Calculated properties

With DFT (r2SCAN), we obtain for 6H-ZnS (+2% (101̄0) biaxial strain, out-of-plane dimension fixed) an energy relative to the unstrained cell of 8.287 meV/atom and a mean in-plane stress, positive in tension of 3.452 GPa.
Calculations on YZnSn (P63/mmc) (+1% biaxial strain in the (0001) plane) with DFT (PBEsol) (remark: doubtful) yield an energy relative to the unstrained cell of 1.982 meV/atom.
Calculations on VCrC (P-31m) with DFT (r2SCAN) yield a formation energy of -0.3 eV/atom.
Calculations on PbZnY (P6₃/mmc) with DFT (PBEsol) yield a calculated band gap of 0.0 eV.
With DFT-LDA, we obtain for TaS₂ (R3̄m) (-1% uniaxial deformation along [112̄0]) a volume of 18 Å³/atom. Experimentally, unstrained TaS2 (Fmm2) has a volume of 35.06 Å³/atom (diffraction).
Calculations on rutile TaO₂ (+0.75% uniaxial deformation along [100]) with DFT (r2SCAN) yield a volume of 12 Å³/atom. As measured, unstrained TaO2 (I41/a) has a volume of 11.31 Å³/atom (diffraction).
Calculations on PdSrCl₆ (R3̄m) with M05-2X (remark: doubtful: the run may have ended in a false, metastable or unconverged electronic or spin state) yield a calculated smallest direct gap of 4.293 eV.
Calculations on CoHgC₄N₄Se₄ (I4̄) (biaxial ε_∥ = -0.8%, (001) plane) with HISS yield a largest spin moment on one atom of 2.620 μB.
Calculations on AgYSSe (P2₁) (pressure: 2 GPa) with DD-r2SCANH yield a calculated smallest direct gap of 2.051 eV.
Calculations on P₂O₂Te (I4/mmm) with hybrid DFT (HSE06) (remark: without LO-TO splitting) yield a highest zone-center phonon frequency of 445 cm-1.
Calculations on Co2AgCuAl6 (P3m1) (at 6 GPa) with DFT-LDA yield a density of states within about 0.2 eV of the Fermi level of 0.347 states/eV per atom.
With PET-OMat-S (machine-learned potential), we obtain for HgSnSeTe (Amm2) (remark: doubtful: it includes the strain energy of another functional's geometry) a formation energy of -0.1 eV/atom.
Calculations on C₁₀H₁₀Au₂Cl₂N₂Se₂ (P1̄) with r2SCAN+rVV10 yield a hole mass (harmonic mean over directions) of 3.169 m_e.
Calculations on PbW₃ (Pm3̄n) (biaxial ε_∥ = +1.5%, (111) plane) with DFT (r2SCAN) yield a lattice constant a of 5.197 Å, a density of 17.96 g/cm³, a mean distance to the nearest neighbour of 2.673 Å, a shortest distance from Pb to its first shell of neighbours of 2.894 Å, a longest distance from Pb to its first shell of neighbours of 2.916 Å and a strain normal to the (111) plane of -1.784 %.
Calculations on Sn₃Ba₂Ge (Imm2) with DFT (PBEsol) yield a density of 5.962 g/cm³, a mean distance to the nearest neighbour of 3.053 Å, a lattice constant a of 4.803 Å, a lattice constant b of 9.560 Å, a lattice constant c of 8.534 Å and a mean distance from the Sn site to its 3 nearest neighbours of 2.839 Å.
Calculations on SiF₄ (C2/c) (biaxial ε_∥ = +2%, (001) plane) with HSE06+D3 yield a mean electron effective mass of 0.65 m_e.
Calculations on Ti₃Hf₃Ge₂Si (P6̄2m) with DFT-LDA (remark: doubtful: it includes the strain energy of another functional's geometry) yield a formation energy of -0.8 eV/atom.
With DFT (PBEsol), we obtain for NiFe₇ (Pmmm) (-2.25% (001) biaxial strain, out-of-plane dimension fixed) a net magnetic moment of 2.0 μB/atom.
With hybrid DFT (HSE06), we obtain for Cu₄Ni₃Ru (Cmm2) a net magnetic moment of 0.6 μB/atom.
With MACE-MPA-0+D3(BJ) (machine-learned potential), we obtain for Nb₂Mg₄O₉ (P6₃/m) a volume of 11 Å³/atom. Experiment gives Nb2Mg4O9 (P-3c1) a volume of 10.79 Å³/atom (diffraction).
Calculations on PbNiH₆ (R3̄m) with DFT (r2SCAN) yield a volume of 9 Å³/atom.
Calculations on Bi₃SbTe₆ (R3̄m) (pressure: 2 GPa) with PBE0-1/3 yield a calculated smallest direct gap of 1.376 eV.
With HSE06+BSE, we obtain for zircon VGdO₄ (remark: doubtful) a binding energy of the lowest direct exciton of 1.335 eV and a refractive index at 589 nm with excitons of 2.146.
Calculations on SnMgAs₂O₈ (C2/m) with r2SCAN-L yield a volume of 12 Å³/atom.
With hybrid DFT (HSE06), we obtain for Ir5Pd (P4/mmm) a bulk modulus of 347 GPa.
Calculations on PdCo (Pmma) (pressure: 20 GPa) with PBEsol+SOC yield a net magnetic moment of 1.1 μB/atom. In the lab, PdCo (Fm-3m) at ambient pressure shows a saturation moment per atom of 1.16 μB (extrapolated to 0 K and infinite field, magnetic induction).
With MACE-MPA-0 (machine-learned potential), we obtain for Ag₂Fe (Pnma) a formation energy of 0.3 eV/atom.
Calculations on HgCdTl₄Si₂Se₈ (P4̄2m) (same cell size and shape as Tl₄CdHgSi₂Te₈) with hybrid DFT (HSE06) yield an onset of strong absorption (10 per μm) of 2.292 eV, a reflectance at 589 nm of 26.70 %, a refractive index at 589 nm of 3.128, a refractive index at 193 nm of 1.817 and an extinction coefficient at 193 nm of 1.584.
Calculations on CaZn2O3 (P3m1) with DFT (PBEsol) (remark: without LO-TO splitting) yield a highest zone-center phonon frequency of 584 cm-1.
Calculations on Al₄GaInAs₄P₂ (Cm) with B3PW91 yield a calculated band gap of 2.4 eV.
Calculations on CrAu2 (Pnma) with TASK yield a net magnetic moment of 0.0 μB/atom.
With MS2, we obtain for Hf₂BaSrO₆ (P4/mmm) (remark: doubtful) a hole mass (harmonic mean over directions) of 1.245 m_e.